Simulation summary

Crystal; Symmetry; System; Functional; Remark; Result; lab value
HfSi₂N₄; P2₁/m, No. 11; -; GFN1-xTB (tight binding); -; atomic volume 12.8 Å³ per atom; -
ordered Ta₀.₂₅Nb₀.₇₅As₀.₂₅P₀.₇₅; Pmm2, No. 25; uniaxial [100] strain of -0.75%; AM05; doubtful; electronic density of states near the Fermi level (within about 0.2 eV) 0.121 states/eV per atom; -
YGaAl₂N₄; P3m1, No. 156; cell parameters taken from ScGaAl₂N₄; PBE; -; "average distance from each atom to its closest neighbor 1.922 angstrom; ⟨dNN⟩ (Y site, 4-fold coordination) 2.142 angstrom"; -
orthorhombic ZnGeN₂; -; -; PET-MAD-S 1.6+D3(BJ) (machine-learned potential); -; atomic volume 11.2 Å³ per atom; volume 11.40 Å³/atom (diffraction)
ordered Sn₁.₅Ge₀.₅C; I-4m2, No. 119; -; PBE; -; "electronic density of states near the Fermi level (within about 0.2 eV) 0.125 states/eV per atom; G_VRH 44.66 GPa; Young's modulus (Voigt–Reuss–Hill average) 113.6 GPa; stiffness matrix element C11 139.3 GPa; stiffness matrix element C12 53.75 GPa; stiffness matrix element C13 59.87 GPa"; -
ordered In₀.₆Ga₀.₄N; R-3m, No. 166; -; mBJ; -; theoretical minimum direct band gap 1.410 eV; -
HgZn₅S₆; P3m1, No. 156; -; MACE-MPA-0+D3(BJ) (machine-learned potential); -; heat of formation -0.74 eV atom⁻¹; -
PbSiP₂; R3m, No. 160; -; rev-vdW-DF2; -; "ρ 4.698 g/cm3; average distance from each atom to its closest neighbor 2.356 angstrom; unit-cell parameter a 3.760 angstrom; lattice constant c 25.74 angstrom; average distance from the P site to its first coordination shell 2.325 angstrom"; -
CoPtCu; P3m1; -; MACE-MPA-0 (machine-learned potential); -; heat of formation 0.03 eV atom⁻¹; -
cubic CaTiO3; Pm-3m; -; PBE0; -; theoretical minimum direct band gap 4.550 eV; CaTiO3 (orthorhombic perovskite, Pnma): smallest direct gap 3.5 eV (Gamma-Gamma, approximate)
8H-ZnS; P63mc; -; PET-OMat-S (machine-learned potential); -; heat of formation -0.82 eV atom⁻¹; ZnS (phase not stated): formation enthalpy -205.98 kJ/mol (298.15 K)
cubic SrTiO3; Pm-3m; -; HSE06; -; theoretical minimum direct band gap 3.742 eV; smallest direct gap 3.75 eV (cubic perovskite, Γ-Γ)
Zr₂CB; P4/mmm, No. 123; -; MACE-MPA-0 (machine-learned potential); -; "G_VRH 128.3 GPa; Young's modulus (Voigt–Reuss–Hill average) 318.9 GPa; stiffness matrix element C11 388.0 GPa; stiffness matrix element C12 149.1 GPa; stiffness matrix element C13 99.13 GPa; stiffness matrix element C33 393.6 GPa"; -
GaP; -; -; PW91; -; B0 79 GPa; bulk modulus 88.8 GPa (single crystal, 300 K, from single-crystal elastic constants)
Co₂NiSn₂S₂; C2/m, No. 12; -0.75% (001) biaxial strain; MACE-MPA-0 (machine-learned potential); -; "E_strain 1.037 meV atom⁻¹; average in-plane normal stress (+ tensile, − compressive) -1.429 GPa"; -
B2 FeAl; -; -; PBE; -; "electronic density of states near the Fermi level (within about 0.2 eV) 1.111 states/eV per atom; mean Fermi velocity ⟨vF⟩ 3.084 10⁵ m/s; spin polarisation in the vicinity of the Fermi level -75.17 %; largest local spin magnetic moment μ_spin 0.749 Bohr magnetons"; ordered moment 0 μB (for Fe)